First-principles data

When a 2D sheet of Mo₃ReS₈ in No. 8 (1L) is calculated with LDA, the E_vac − E_F is 4.41 eV.
We ran PBE on a (112̄0)-oriented surface of SnGe₂ in No. 164 (H-capped slab of thickness 8.6 Å) and found that its ionization potential is 4.56 eV.
When a substitutional Ta impurity at the Nb site in NbRu₂Al in No. 225 (1 in every 8 substituted) is calculated with PBE (remark: doubtful: it includes the strain energy of another functional's geometry), the substitution energy is -0.46 eV.
We ran LDA on a (001)-oriented surface of W₂MoSi₆ in No. 71 (d_slab = 19.4 Å) (remark: doubtful: it includes the strain energy of another functional's geometry) and found that its surface energy σ is 3.15 J/m^2.
When a (100)-oriented surface of C49-TiSi₂ (d_slab = 7.0 Å) is calculated with LDA, the density of electronic states g(E) within roughly 0.2 eV on either side of the Fermi level is 0.604 states/eV per atom.
When the neutral In vacancy in Heusler LiAg₂In (simulation box of 32 atoms) is calculated with PBE, the density of electronic states g(E) within roughly 0.4 eV on either side of the Fermi level is 0.291 states/eV per atom.
We ran PBEsol on Ti₂V₂Mn₂FeCo in No. 99 and found that its density of electronic states g(E) within roughly 0.4 eV on either side of the Fermi level is 0.693 states/eV per atom, its spin polarisation of the electronic states near the Fermi level is 15.30 %, its largest local spin magnetic moment μ_spin is 0.532 μB and its mixing energy relative to TiVMnFe and TiVMnCo in the P4mm structure is 1.890 meV/atom.
In the lab, bulk ZrNCl (R-3m) shows a smallest direct gap of 3.4 eV (at an unstated temperature, by optical absorption). When a 2D sheet of beta-ZrNCl (1L) is calculated with r2SCAN+D3(BJ), the calculated E_g (direct) is 2.466 eV.
When Ag2LiZn in P4/mmm is calculated with AM05, the cell volume per atom is 14.8 Å^3/atom.
When Ga₄TeSeS₂ in No. 156 is calculated with LDA, the calculated band gap E_g is 0.26 eV.
When Ga₃AlP₃Sb in No. 25 is calculated with PBEsol, the hole effective mass (harmonic mean over directions) is 0.294 m_0, the G_VRH is 44.40 GPa, the Young's modulus (Voigt–Reuss–Hill average) is 111.3 GPa and the highest zone-center phonon frequency of the computed cell is 419.8 cm^-1.
We ran PBE on a (110)-oriented surface of B2 CoFe in No. 221 (d_slab = 9.9 Å) and found that its E_vac − E_F is 4.57 eV.
We ran PBEsol on neutral antisite Mg on the Zn sublattice (site 3 of 4) in MgCdZn₄O₆ in No. 8 (vs. pure elements, 24 atoms/cell) and found that its formation enthalpy is -2.43 eV.
As measured, GeS (orthorhombic layered, Pnma) has an ionisation energy of 5.74 eV (XPS). We ran rev-vdW-DF2 on a 2D sheet of orthorhombic GeS in No. 62 (3-layer stack) and found that its ionization potential is 5.09 eV.
We ran PET-OMat-S+D3(BJ) (machine-learned potential) on CdSnS₂ in No. 160 and found that its C11 is 15.92 GPa, its C12 is -6.36 GPa, its C13 is -1.97 GPa, its C33 is 23.31 GPa and its C44 is 0.25 GPa.
We ran HSE06@PBE on BiTe in P-3m1 and found that its calculated occupied-unoccupied gap is 0.078 eV.
When HfZrTi₂O₈ in No. 115 is calculated with PBEsol, the calculated band gap E_g is 2.35 eV.
When neutral Cu in an interstitial position in Ba₂Ta₂O₇ in No. 74 (simulation box of 44 atoms) is calculated with PBE, the largest displacement of a host atom is 0.403 Å.
We ran PBE on a (100) film of Al2Cu (about 9 Å thick) and found that its density of electronic states g(E) within roughly 0.2 eV on either side of the Fermi level is 0.380 states/eV per atom.
When a 2D sheet of HfPtS₂Te₂ in No. 6 (1L) is calculated with PBEsol, the density of electronic states g(E) within roughly 0.2 eV on either side of the Fermi level is 0.308 states/eV per atom.
We ran PBE on TiTaAl4 in Imma and found that its density of electronic states g(E) within roughly 0.4 eV on either side of the Fermi level is 0.480 states/eV per atom.
We ran LDA on a substitutional Pt impurity at the Li site (site 1 of 2) in Li₂NbOsO₆ in No. 146 (1 in every 8 substituted) (remark: doubtful) and found that its substitution energy is 5.68 eV.
We ran LAK on a substitutional I impurity at the Se site in Sn₃S₅Se in No. 156 (1 in every 4 substituted) and found that its calculated widest band gap in the vicinity of the Fermi level is 1.363 eV and its calculated occupied-unoccupied gap is 0.000 eV.
When Nb₃W₃C₅ in No. 8 is calculated with PET-MAD-S 1.6 (machine-learned potential), the G_VRH is 138.2 GPa, the Young's modulus (Voigt–Reuss–Hill average) is 349.2 GPa, the isotropic Poisson ratio (VRH) is 0.263, the aggregate compressional wave velocity V_P is 6.050 km/s, the shear sound speed (polycrystalline) is 3.430 km/s and the elastic-constant Debye temperature T_D is 504.0 K.
We ran PBE on HfTi₂C₃ in No. 71 (remark: doubtful: it includes the strain energy of another functional's geometry) and found that its heat of formation is -0.86 eV per atom.
When the neutral P vacancy (next to 3 W) in WMoP₂Cl₂ in No. 156 (vs. pure elements, 24 atoms/cell) is calculated with LDA (remark: doubtful: it includes the strain energy of another functional's geometry), the formation enthalpy is 2.81 eV.
We ran PBE on a (0001)-oriented surface of corundum-type V₂O₃ in No. 167 (d_slab = 7.2 Å) and found that its net magnetization is 0.67 μ_B/atom.
When a 2D sheet of PbMnCl₂I₂ in No. 10 (2-layer stack) is calculated with PBE+D3(BJ), the ionization potential is 5.92 eV.
We ran PBE0@PBE on the (010) surface of BaNCSCl in P21/m (9.2 Å film) and found that its calculated band gap E_g is 5.95 eV.
We ran PBE on the neutral Ga vacancy (site 4 of 4) in In₂Ga₄N₃As₃ in No. 156 (simulation box of 36 atoms) and found that its density of electronic states g(E) within roughly 0.4 eV on either side of the Fermi level is 0.239 states/eV per atom.
When the neutral Si vacancy (site 3 of 5) in Si₅C₃ in No. 6 (simulation box of 32 atoms) is calculated with PBEsol, the largest displacement of a host atom is 0.466 Å.
When a 2D sheet of Sb₂S₃ in No. 12 (2-layer stack) is calculated with revPBE+D3(BJ), the electron affinity is 4.97 eV.